First-principles data

Q: What does r²SCAN give for VSiN2 (space group R-3m)?
A: The density is 5.26 g/cm³, the energy above competing phases is 367 meV/atom and the cohesive energy is 5.63 eV/atom.

Q: What does r²SCAN give for NiGaO(PO4) (space group C2/c)?
A: The formation energy is -2.03 eV per atom.

Q: What does r²SCAN give for ZrTc2O6 (space group P-31m)?
A: The largest atomic moment is 1.56 μB and the magnetisation is 0.00 T.

Q: What does r²SCAN give for GdMnB<sub>4</sub> (space group Cmmm, No. 65)?
A: The net magnetic moment is 0.85 μB per atom.

Task: estimate the r²SCAN+rVV10 result for RbAlSb<sub>2</sub> (space group Cc, No. 9).
Answer: computed band gap 1.19 eV

Q: What does HSE give for Hg<sub>2</sub>Al<sub>4</sub>Po<sub>3</sub>Te<sub>5</sub> (space group Pm, No. 6)?
A: The computed band gap is 1.86 eV.

Task: estimate the GGA-PBE result for LiB<sub>9</sub> (space group P6<sub>3</sub>/mmc, No. 194).
Answer: density 2.32 g/cm³, energy above competing phases 315 meV/atom, cohesive energy 5.59 eV/atom and states at Fermi level 0.18 per eV per atom

Q: What does r²SCAN+U give for Cs<sub>2</sub>MnO<sub>3</sub> (space group I2<sub>1</sub>2<sub>1</sub>2<sub>1</sub>, No. 24)?
A: The density is 5.24 g/cm³.

Task: estimate the GGA-PBE result for FePS (space group P2<sub>1</sub>3, No. 198).
Answer: largest atomic moment 0.96 μB, magnetisation 0.28 T, size of the spin polarisation at Fermi level 100 % and lead of parallel spins over the best other order 16 meV per magnetic atom

Q: What does r²SCAN give for GdAgPb<sub>6</sub> (space group Fm-3m, No. 225)?
A: The density is 11.00 g/cm³, the energy above competing phases is 83 meV/atom, the cohesive energy is 3.08 eV/atom and the states at Fermi level is 0.61 per eV per atom.

Q: What does r²SCAN give for Mn<sub>6</sub>PtGa (space group P-6m2, No. 187)?
A: The volume is 14.7 Å³ per atom.

Q: What does the RPA on formation and cohesion (on PBEsol's orbitals) give for Y<sub>2</sub>InAs (space group Cmcm, No. 63) (remark: from fcc In and grey As)?
A: The formation energy by the RPA is -1.09 eV per atom.

Q: What does r²SCAN give for Cs2Hg(SeO3)2 (space group R-3m)?
A: The net magnetic moment is 0.00 μB per atom.

Q: What does r²SCAN+rVV10 give for RbLuOF<sub>2</sub> (space group Pmma, No. 51) (non-spin-polarized)?
A: The formation energy is -3.62 eV per atom.

Q: What does GGA-PBE give for potassium manganese trichloride (space group Pnma, No. 62)?
A: The volume is 25.0 Å³ per atom.

Q: What does r²SCAN+rVV10 give for beta-sodium tetrahydridoborate (space group P4<sub>2</sub>/nmc, No. 137)?
A: The net magnetic moment is 0.00 μB per atom.

Q: What does r²SCAN give for Ce<sub>3</sub>N<sub>4</sub> (space group R-3m, No. 166)?
A: The formation energy is -1.58 eV per atom.

Task: estimate the r²SCAN result for HfFe<sub>5</sub> (space group F-43m, No. 216).
Answer: density 9.50 g/cm³, energy above competing phases -5 meV/atom, cohesive energy 5.08 eV/atom and states at Fermi level 0.38 per eV per atom

Task: estimate the r²SCAN result for Cs<sub>2</sub>Os<sub>2</sub>O<sub>9</sub> (space group P1, No. 1) (non-spin-polarized).
Answer: volume 19.5 Å³ per atom

Task: estimate the r²SCAN result for CuZnFe<sub>4</sub>O<sub>8</sub> (space group R3m, No. 160).
Answer: density 5.42 g/cm³, energy above competing phases 48 meV/atom, cohesive energy 4.84 eV/atom and states at Fermi level 0.20 per eV per atom

Q: What does r²SCAN+U give for FeNbBr<sub>6</sub> (space group P1, No. 1)?
A: The volume is 30.9 Å³ per atom.

Q: What does HSE06+D3 give for beta-potassium bismuth disulfide?
A: The volume is 25.7 Å³ per atom.
As measured, KBiS2 (R-3m) has a volume of 27.18 Å³/atom (293 K, diffraction).

Q: What does r²SCAN give for thiospinel copper thiochromite?
A: The volume is 17.0 Å³ per atom.
As measured, it has a volume of 16.88 Å³/atom (diffraction).

Task: estimate the r²SCAN result for yttrium orthoborate (space group Cm, No. 8) (non-spin-polarized).
Answer: formation energy -3.29 eV per atom

Q: What does r²SCAN+rVV10 give for lithium nitridoferrate(III) (space group I-42d, No. 122)?
A: The computed least direct gap is 1.72 eV.

Task: estimate the GGA-PBE result for Ba<sub>2</sub>Sn (space group Pnma, No. 62).
Answer: volume 44.6 Å³ per atom

Q: What does r²SCAN give for LuVGe (space group I4/mmm, No. 139)?
A: The density is 8.60 g/cm³, the cohesive energy is 4.97 eV/atom and the states at Fermi level is 0.317 per eV per atom.

Q: What does r²SCAN give for HfVO<sub>4</sub> (space group Imma, No. 74)?
A: The net magnetic moment is 0.00 μB per atom.

Task: estimate the r²SCAN+rVV10 result for disilyl telluride (space group Pnn2, No. 34).
Answer: net magnetic moment 0.00 μB per atom

Task: estimate the r²SCAN result for LiMgCoH<sub>6</sub> (space group P4/nmm, No. 129).
Answer: formation energy -0.34 eV per atom

Task: estimate the a study of an altermagnet's splitting in HSE06 (with r²SCAN+U's k-mesh correction) result for FeClF<sub>2</sub> (space group P4<sub>2</sub>/mnm, No. 136).
Answer: mean altermagnetic splitting in HSE06 0.073 eV

Q: What does r²SCAN+rVV10 give for Li<sub>3</sub>BaCuSe<sub>3</sub> (space group R3m, No. 160)?
A: The density is 4.47 g/cm³, the energy above competing phases is 48 meV/atom and the cohesive energy is 3.80 eV/atom.